{"compound": "TiNiSi4", "space_group": "No. 38", "method": "DFT-r2SCAN", "volume [Å3/atom]": 13}
{"compound": "LaAgMo2O6", "space_group": "No. 123", "system": "at p = 8 GPa", "method": "DFT-PBE", "volume [Å3/atom]": 12}
{"compound": "ilmenite-type MnSnO3", "space_group": "No. 148", "method": "TPSS", "remark": "doubtful: the gap is so narrow that the bands may be crossed or inverted", "calculated VBM–CBM gap [eV]": 0.1}
{"compound": "Ag3AsS3", "space_group": "C2/c", "system": "-3% uniaxial strain along [001], other dimensions held", "method": "DFT-r2SCAN", "electron band mass [mₑ]": 0.89}
{"compound": "Sr2MnAlO5", "space_group": "Ima2", "method": "PBE+U", "lattice parameter a [Å]": 16.08, "unit-cell parameter b [Å]": 5.424, "lattice parameter c [Å]": 5.431}
{"compound": "CdSnCuO3", "space_group": "No. 99", "method": "DFT-r2SCAN", "remark": "doubtful: it includes the strain energy of another functional's geometry", "E_form [eV per atom]": -1.0}
{"compound": "InGaAl2Sb4", "space_group": "No. 6", "method": "PET-OMat-S (machine-learned potential)", "wavenumber of the lowest-lying optical phonon at the Brillouin zone centre (negative if imaginary) [1/cm]": 32.56}
{"compound": "HgCdTe2", "space_group": "R3m", "method": "Stillinger-Weber (force field)", "bulk modulus B0 [GPa]": 42}
{"compound": "PtNi3Al4", "space_group": "No. 123", "method": "rVV10", "volume [Å3/atom]": 13}
{"compound": "BiSbSeTe2", "space_group": "No. 160", "method": "r²SCAN+D3(BJ)", "volume [Å3/atom]": 32}
{"compound": "CoAg", "space_group": "No. 187", "system": "-3.6% uniaxial deformation along [1-100], cell otherwise fixed", "method": "DFT-PBEsol", "remark": "doubtful", "energy relative to the unstrained structure [meV per atom]": 15.91}
{"compound": "CuCrO2", "space_group": "No. 12", "method": "DFT-PBEsol", "electron band mass [mₑ]": 0.89}
{"compound": "α-Ti3C2Si", "system": "-1.6% (0001) biaxial strain", "method": "DFT-PBEsol", "volume [Å3/atom]": 12, "experiment": "unstrained Ti3C2Si (P63/mmc): volume = 11.96 Å³/atom (diffraction)"}
{"compound": "InGa3As2Sb2", "space_group": "No. 38", "system": "+1.5% (010) biaxial strain", "method": "DFT-PBE", "energy relative to the unstrained structure [meV per atom]": 3.634, "average in-plane stress (σxx + σyy)/2 (tensile > 0) [GPa]": 1.435}
{"compound": "ilmenite CdSnO3", "space_group": "R-3", "method": "PBE0@PBE", "calculated VBM–CBM gap [eV]": 3.4, "experiment": "band gap = 3.07 eV (ilmenite)"}
{"compound": "Mo2S3Se", "space_group": "No. 187", "system": "P-6m2 atomic arrangement with 20% mixed pairs", "method": "DFT (LDA)", "remark": "doubtful: it includes the strain energy of another functional's geometry", "energy relative to the ordered P3m1 structure [meV per atom]": 0.792}
{"compound": "hcp Rh", "space_group": "P63/mmc", "system": "+2.4% uniaxial strain along [11-20]", "method": "DFT-PBE", "lattice parameter c [Å]": 4.355, "mass density [g/cm3]": 12.00, "mean nearest-neighbour distance [Å]": 2.690, "smallest first-neighbour distance of rhodium [Å]": 2.690, "longest Rh bond length in the first coordination shell [Å]": 2.790, "mean transverse strain ε_trans [%]": -0.663, "experiment": "unstrained Rh (ccp, Fm-3m): density = 12.41 g/cm³ (293 K)"}
{"compound": "Cs2RbBiF6", "space_group": "No. 225", "method": "DFT-PBEsol", "calculated direct band gap [eV]": 4.778}
{"compound": "Ca2PbZrO6", "space_group": "No. 225", "method": "DFT-PBEsol", "E_form [eV per atom]": -2.4}
{"compound": "K2NiF4-type Eu2TiO4", "method": "PET-OMat-S (machine-learned potential)", "volume [Å3/atom]": 14}
{"compound": "wurtzite SiGe", "method": "DFT-r2SCAN", "calculated VBM–CBM gap [eV]": 0.7, "experiment": "Si0.5Ge0.5 (alloy, amorphous): optical gap = 1.45 eV (film, hydrogenated a-Si,Ge:H, about 50 at.% Ge, glow discharge, Tauc plot)"}
{"compound": "TiCl4", "space_group": "No. 13", "method": "PBE+D3(BJ)", "volume [Å3/atom]": 25, "experiment": "TiCl4 (P21/c): volume = 29.62 Å³/atom (150 K, diffraction)"}
{"compound": "NbTi3Si2Ge2", "space_group": "Pmmm", "system": "-0.75% uniaxial strain along [001]", "method": "DFT-PBE", "electronic DOS in a window of about ±0.2 eV centered on the Fermi energy [states/eV per atom]": 0.620, "energy relative to the unstrained structure [meV per atom]": 0.295, "axial stress under uniaxial loading (tensile positive) [GPa]": -0.980}
{"compound": "BaSr2Ru3O9", "space_group": "P4/mmm", "system": "-0.5% biaxial strain in the (100) plane", "method": "DFT-PBEsol", "remark": "doubtful", "magnetic moment per atom [μ_B/atom]": 0.3}